Simulation summary

| Formula | Symmetry | Case | Theory | Remark | Result | lab value |
|---|---|---|---|---|---|---|
| Ga3Ge2NbO14Sr3 | P321 | - | hybrid DFT (HSE06) | - | computed largest eigenvalue gap in the neighborhood of the Fermi level 5.189 eV; computed energy gap between occupied and unoccupied states 5.189 eV | - |
| Mo2SSe3 | Pmm2 | Cr substituting for Mo (site 3 of 4), 1 in 8 | r²SCAN+rVV10 | - | computed largest eigenvalue gap in the neighborhood of the Fermi level 0.530 eV; computed energy gap between occupied and unoccupied states 0.530 eV | - |
| ordered Mg0.5Cd0.5S0.25Te0.75 | P1 | - | LC-ωPBE | - | computed largest eigenvalue gap in the neighborhood of the Fermi level 6.761 eV; computed energy gap between occupied and unoccupied states 6.761 eV | - |
| wurtzite CdSe | P63mc | vanadium substituting for cadmium, 1-in-18 replacement | TASK | doubtful | computed largest eigenvalue gap in the neighborhood of the Fermi level 0.974 eV | undoped CdSe (P63mc): band gap = 1.8 eV (295 K) |
| Ba4LiO12Ta3 | Im-3m | neutral vacancy on the oxygen sublattice (6-fold site), 40 atoms per supercell | DD-PBE0 | - | computed largest eigenvalue gap in the neighborhood of the Fermi level 2.237 eV; computed energy gap between occupied and unoccupied states 1.665 eV | - |
| ordered PbSe0.25Te0.75 | Pm | neutral antisite selenium on the tellurium sublattice (site 2 of 3), 32 atoms per supercell | GW (G0W0@r²SCAN) | - | computed largest eigenvalue gap in the neighborhood of the Fermi level 0.693 eV; computed energy gap between occupied and unoccupied states 0.693 eV | - |
| scheelite O4ScV | - | neutral vacancy on the scandium sublattice, 24 atoms per supercell | hybrid DFT (HSE06) | - | computed largest eigenvalue gap in the neighborhood of the Fermi level 1.683 eV; computed energy gap between occupied and unoccupied states 0.447 eV; net μ_spin per cell 3 Bohr magnetons; largest local spin magnetic moment μ_spin 0.524 Bohr magnetons | undoped O4ScV (I41/amd): optical gap = 3.49 eV (77 K, lowest band of the luminescence excitation spectrum) |
| ordered In0.25Ga0.75P0.75As0.25 | Amm2 | tin substituting for gallium (next to 1 As and 3 P), 1-in-12 replacement | DFT (PBEsol) | - | computed largest eigenvalue gap in the neighborhood of the Fermi level 0.659 eV; computed energy gap between occupied and unoccupied states 0.000 eV | - |